Calculated properties

Formula, Symmetry, System, Theory, Remark, Result, measured
Sc3Sb2Te, P63/mmc, "P substituting for Te, 1 in 6", DFT-r2SCAN, -, lattice constant a 4.144 Å; c 20.31 Å; average distance from the impurity site to the 6 nearest atoms 2.787 Å; relative variation of the volume per atom -1.378 %, -
rhombohedral V₂HfTa₂C₅, R3m, "point defect N_C (next to 3 Hf and 3 Ta), substituted fraction x = 1/20", DFT-r2SCAN, -, lattice constant a 3.110 Å; c 37.57 Å; average distance from the impurity site to the 6 nearest atoms 2.264 Å; relative variation of the volume per atom -0.255 %, -
orthorhombic VSe, Cmcm, "point defect Nb_V, substituted fraction x = 1/16", DFT-r2SCAN, -, lattice constant a 3.835 Å; cell parameter along the b axis 6.379 Å; c 6.056 Å, -
Sc4HfN4, I4/m, "Ta substituting for Hf, 1 in 4", DFT-r2SCAN, -, lattice constant a 7.137 Å; c 4.512 Å; average distance from the impurity site to the 4 nearest atoms 2.204 Å; relative variation of the volume per atom -0.724 %, -
cubic TiTaWAl, F4̄3m, "point defect Nb_Ti, substituted fraction x = 1/8", DFT-r2SCAN, -, lattice constant a 6.405 Å; average distance from the impurity site to the 8 nearest atoms 2.786 Å; relative variation of the volume per atom 0.407 %, -
B2 FeAl, -, "point defect Hg_Al, with 12.5% mercury", DFT-r2SCAN, "doubtful: the cells may be in different spin or electronic states, so their differences needn't come from the stated change", lattice constant a 2.966 Å; average distance from the impurity site to the 8 nearest atoms 2.678 Å; relative variation of the volume per atom 12.83 %, -
C14 HfFe2, P63/mmc, -, DFT-PBEsol, -, lattice constant a 4.861 Å; c 7.922 Å, "a = 4.978, c = 8.137 Å (MgZn2 type (C14))"
Bi3Te2S, P-3m1, -, r2SCAN+rVV10, -, lattice constant a 4.327 Å; c 23.75 Å, "a = 4.316, c = 23.43 Å (X-ray diffraction)"